PBEsol+DMFT gives RuWCN in I41md a largest local d moment surviving at long times in the paramagnet of 0.117 μ_B, a max. d-shell μ$_{inst}$ of 1.577 μ_B and a quasiparticle mass enhancement factor m*/m$_b$ of 1.107.
PBEsol predicts that In$_3$Al$_3$N$_2$As$_4$ in P3m1, No. 156 has a min. optical phonon freq. at Γ (imag. as negative) of 30.27 1/cm.
r2SCAN predicts that Hf$_3$PbO$_8$ in Immm, No. 71 ((001)-plane biaxial strain: -1%) has a cell volume per atom of 13 Å3/atom.
PBEsol gives Ca$_2$Zn$_2$SiGe in P$\bar{6}$m2, No. 187 a lattice parameter a of 4.214 Å, a unit cell dimension c of 8.064 Å, a volumetric mass density of 4.173 g/cm^3 and a mean NN distance of 2.672 Å.
PBEsol gives BaPdCuSi in R3m, No. 160 a cell volume per atom of 21 Å3/atom.
LDA predicts that AgAlSe$_2$ in P4$_2$/m, No. 84 has a cell volume per atom of 26 Å3/atom. In experiments on AgAlSe2 (I-42d), the volume is 23.83 Å³/atom (diffraction).
rVV10 predicts that Hf$_3$Zr$_2$S$_6$Se$_4$ in P3m1, No. 156 (remark: without LO-TO splitting) has a highest-frequency Γ mode without LO–TO splitting of 323 1/cm.
AM05 gives SnZrBr6 in R-3 an electron band mass of 0.50 m0.
PBEsol+D3 gives MgHgZnCdTe$_4$ in Cm, No. 8 ((010)-plane biaxial strain: -3%) a cell volume per atom of 31 Å3/atom.
r2SCAN gives SiGe in P3m1 (+1.5% biaxial strain in the (0001) plane) an energy difference ΔE with respect to the unstrained lattice of 6.152 meV/atom and an average in-plane stress (σ$_{xx}$ + σ$_{yy}$)/2 (tensile > 0) of 2.998 GPa.
LDA predicts that GaP in P6$_3$/mmc, No. 194 has a cell volume per atom of 16 Å3/atom. Measurements on GaP (F-43m) find a volume of 20.24 Å³/atom (diffraction).
HSE06 gives Ti$_2$S$_3$ in C2/m, No. 12 (in the unit cell of Sc$_2$S$_3$) a total magnetic moment per atom of 0.4 Bohr magnetons per atom.
MS2 predicts that fcc Rh has a DOS near E$_F$ (about ±0.2 eV) of 1.173 states/eV per atom and a mean Fermi velocity ⟨v$_F$⟩ of 6.443 10⁵ m/s.
r2SCAN predicts that α-Ga$_2$O$_3$ in R$\bar{3}$c, No. 167 has a cell volume per atom of 10 Å3/atom. In the lab, Ga2O3 (C2/m) shows a volume of 10.44 Å³/atom (273 K, diffraction).
PBEsol predicts that Fe$_7$NiN$_2$ in I4/mmm, No. 139 has a C$_{33}$ of 344.5 GPa, a C$_{44}$ of 57.62 GPa, a largest atomic spin magnetic moment of 3.003 μ_B, an isotropic Poisson ratio (VRH) of 0.311, an aggregate compressional wave velocity V$_P$ of 6.007 km/s and an aggregate shear-wave velocity V$_S$ of 3.144 km/s.
HSE06 gives CdHg$_3$Se$_2$STe in Cm, No. 8 a formation energy referenced to the R3m phases of CdHg$_3$Se$_3$Te and CdHg$_3$S$_3$Te of 2.399 meV/atom.